PBE+D3(BJ) run on ScGaS3 (P3m1), at 1 GPa finished: calculated minimum direct energy gap = 1.361 eV
r2SCAN meta-GGA run on ZrW4C5 (P-6m2), lattice parameters set to NbW4C5 values finished: DOS near E_F (about ±0.2 eV) = 0.304 states/eV per atom
PET-MAD-S 1.6 (machine-learned potential) run on Sn2Si3CGe4 (R3m) finished: mean atomic volume = 22 Å^3/atom
HSE06 hybrid DFT run on layered hexagonal AlN (P63/mmc) finished: calculated band gap E_g = 4.6 eV; vs experimental value: AlN (wurtzite, P63mc): band gap = 6.2 eV (300 K, direct)
DFT (PBE) run on Ag6InAuS4 (R-3) (remark: doubtful: it includes the strain energy of another functional's geometry) finished: E_form = 0.1 eV/atom
DFT (PBEsol) run on L10 NiPt (P4/mmm), spins alternating (001) planes finished: a = 2.680 angstrom, unit-cell parameter c = 3.546 angstrom, volumetric mass density = 16.54 g cm⁻³, mean nearest-neighbour (NN) spacing = 2.595 angstrom
r2SCAN meta-GGA run on Pb3SeO6 (Cmcm), on the lattice of Pb3SO6 (remark: doubtful) finished: directionally averaged hole effective mass (harmonic mean) = 2.575 m₀
r2SCAN meta-GGA run on tetragonal Sr2NiMoO6 finished: electron band mass = 1.20 m₀
MACE-MPA-0 (machine-learned potential) run on alumotantite (AlTaO4) finished: mean atomic volume = 10 Å^3/atom; vs experimental value: volume = 10.06 Å³/atom (diffraction)
DFT (PBEsol) run on GePbCSn (R3m) finished: DOS near E_F (about ±0.2 eV) = 0.200 states/eV per atom, average Fermi velocity = 4.953 10⁵ m/s
DFT (PBEsol) run on CdZn2O3 (C2) finished: E_form = -1.3 eV/atom
r2SCAN+D3(BJ) run on AlBNAs (P-6m2) finished: electron band mass = 0.19 m₀